Calculated properties

NaSrP in F-43m by GGA-PBEsol (remark: without LO-TO splitting) -> highest-frequency Γ mode without LO–TO splitting 211 cm-1
orthorhombic Pb$_2$Ge$_3$Si$_3$ in Amm2 by HSE -> ω$_{max}$(Γ) of the simulation cell 363.5 cm-1
tetragonal WPt$_2$ in I4/mmm, in the TaPt$_2$ lattice by GGA-PBEsol -> lowest ω$_{opt}$(Γ) (< 0 if imaginary) 56.26 cm-1
hexagonal Sb$_2$Te by BEEF-vdW -> lowest ω$_{opt}$(Γ) (< 0 if imaginary) 20.91 cm-1
chalcostibite copper antimony disulphide, -2.4% [010] uniaxial strain, lateral dimensions fixed by HSE -> mean NN distance 2.340 angstrom, shortest Cu–neighbor distance in the first coordination shell 2.306 angstrom, maximum distance from Cu to its first-shell neighbors 2.322 angstrom
tetragonal GaBAs$_2$ in P$\bar{4}$m2 by AM05 -> cell volume per atom 18 Å³ per atom
trigonal Rb$_2$LiIrBr$_6$ in P$\bar{3}$m1 by r²SCAN -> enthalpy of formation -1.4 eV/atom
rhombohedral strontium hafnium oxide in R$\bar{3}$c by WC -> calculated direct band gap 4.093 eV; vs observed: SrHfO3 (Pnma): band gap 6.1 eV (film, spectroscopic ellipsometry)
CdInPSe in R3m by LDA (VWN) -> calculated direct band gap 0.244 eV
BaPdGe3 in I4mm, -1% uniaxial strain along [110] by r²SCAN -> cell volume per atom 22 Å³ per atom
GeHf2SiSb2 in P-4m2, on the lattice of GeNb2SiSb2 by optB86b-vdW -> electronic density of states near the Fermi level (within about 0.2 eV) 0.310 states/eV per atom
tetragonal ZrNiCu in I4mm by MACE-MPA-0 (machine-learned potential) -> cell volume per atom 15 Å³ per atom
tetragonal ZnAu2GeS4 in I-42m by PET-MAD-S 1.6 (machine-learned potential) -> lowest ω$_{opt}$(Γ) (< 0 if imaginary) -57.82 cm-1
tetragonal SnPbSeTe in P4/nmm by TM (remark: doubtful: it includes the strain energy of another functional's geometry) -> enthalpy of formation -0.4 eV/atom
orthorhombic Ti$_5$Cu in Cmmm, in the V$_5$Cu lattice by GGA-PBEsol -> lowest ω$_{opt}$(Γ) (< 0 if imaginary) 139.8 cm-1
tetragonal LuScZnIn in I4/mmm by rev-vdW-DF2 (remark: doubtful: it includes the strain energy of another functional's geometry) -> enthalpy of formation -0.4 eV/atom
SnH4 in I-43m by HSE06+BSE -> E$_B$ of the lowest-lying direct exciton 1.424 eV, spectral position of the lowest-energy bright exciton 5.669 eV, n at 589 nm including e–h interaction 1.829
β-YPS in C2/m, (100) biaxial strain, ε = -0.75% by HSE06+BSE -> n at 589 nm including e–h interaction 1.851; vs observed: unstrained Y2Si2O7 (phase not stated): refractive index 1.744 (at 589 nm, greatest principal value)
Fe2O3 in R-3c by r²SCAN+rVV10 -> largest atomic spin magnetic moment 4.071 μ_B; vs observed: ordered moment 5 μB (α, corundum, for Fe, approximate, neutron diffraction)
cubic MnPt$_7$ in Fm$\bar{3}$m by GGA-PBEsol (remark: not the ground state) -> lowest ω$_{opt}$(Γ) (< 0 if imaginary) 84.55 cm-1
Ga2Hf2O7 in C2/m by DD-r²SCANH -> calculated E$_{gap}$ 5.6 eV
tetragonal MgRh$_2$PtB in P4/mmm by GGA-PBEsol -> cell volume per atom 14 Å³ per atom
rhombohedral CaHgBr$_2$ in R$\bar{3}$m by r²SCAN (remark: without LO-TO splitting) -> highest-frequency Γ mode without LO–TO splitting 241 cm-1
FeIr2Rh in I-4m2, at 4 GPa by mBEEF -> total magnetic moment per atom 0.9 μ_B/atom
Sr4BaO5 in I4/mmm by rSCAN -> hole effective mass (harmonic mean over directions) 0.864 m0
Pb2Mn2S3Te in Pm by r²SCAN (remark: not the ground state) -> enthalpy of formation -0.7 eV/atom
orthorhombic Rb$_2$V$_2$Br$_5$Cl in Amm2 by r²SCAN (remark: not the ground state) -> ω$_{max}$(Γ) of the simulation cell 293.2 cm-1, largest atomic spin magnetic moment 2.618 μ_B
CdI2-type silicon(IV) sulfide by PBEsol+D3 -> calculated direct band gap 1.890 eV
trigonal CaZn$_2$P$_2$ in P$\bar{3}$m1, (0001) biaxial strain, ε = +1.5% by WC -> calculated E$_{gap}$ 0.7 eV
rhombohedral BiTlF$_6$ in R$\bar{3}$ by GGA-PBEsol -> total (electronic + ionic) dielectric constant 10
RbCsTe in P4/nmm by PBEsol+D3(BJ)+SOC -> calculated E$_{gap}$ 1.3 eV
cubic RhAsSe in P2$_1$3, (111) biaxial strain, ε = +0.75% by r²SCAN -> elastic strain energy 1.656 meV per atom, average in-plane stress (σ$_{xx}$ + σ$_{yy}$)/2 (tensile > 0) 1.957 GPa